Q: What does GGA-PBEsol give for Al1 Cu1 Fe1 Ti1 in F-43m?
A: The volume is 13 Å^3/atom.

Q: What does r2SCAN-L give for Cr6O in P-31m?
A: The volume is 11 Å^3/atom.

Task: estimate the GGA-PBEsol result for Co2 Ge4 Ni1 Ru1 in Pm.
Answer: volume 13 Å^3/atom

Task: estimate the rev-vdW-DF2 result for Bi5 Ga1 in C2/c (under 6 GPa pressure).
Answer: volume 27 Å^3/atom

Q: What does GGA-PBEsol give for C1 N2 Nb1 W2 in Amm2 (-2% uniaxial strain parallel to [100])?
A: The volume is 10 Å^3/atom.

Task: estimate the r²SCAN result for Pt5 Zn3 in Cmmm (-2% uniaxial strain parallel to [001]).
Answer: volume 15 Å^3/atom

Q: What does rev-vdW-DF2 give for Mo1 S1 Se1 in Cm?
A: The volume is 19 Å^3/atom.

Task: estimate the GGA-PBEsol result for wolframite NiWO4 ((010) in-plane biaxial strain of -2%).
Answer: volume 10 Å^3/atom
Experiment gives unstrained NiWO4 (P2/c) a volume of 10.65 Å³/atom (diffraction).

Task: estimate the r²SCAN result for O4 Sc1 Ta1 in I41/a (under 20 GPa pressure).
Answer: volume 10 Å^3/atom

Task: estimate the HSE06 result for BaCa2GaO4F in I4/mcm (-1% biaxial strain in the (001) plane).
Answer: volume 14 Å^3/atom

Q: What does GGA-PBEsol give for B1 C1 Sc6 Si2 in C2/m?
A: The volume is 17 Å^3/atom.

Q: What does rVV10 give for C25H23NS in C2?
A: The volume is 9 Å^3/atom.

Task: estimate the HSE06 result for At1 Ba1 Li1 O6 Sr1 in F-43m.
Answer: volume 14 Å^3/atom

Q: What does GGA-PBEsol give for Co4 Ni1 Ru1 Ti4 in P4/mmm ((001) in-plane biaxial strain of -1.5%)?
A: The volume is 12 Å^3/atom.

Q: What does GGA-PBEsol give for S4 V5 in I4/m?
A: The volume is 14 Å^3/atom.
Experimentally, it has a volume of 14.47 Å³/atom (diffraction).

Q: What does AM05 give for LuNi2 Laves phase?
A: The volume is 14 Å^3/atom.
As measured, it has a volume of 14.69 Å³/atom (diffraction).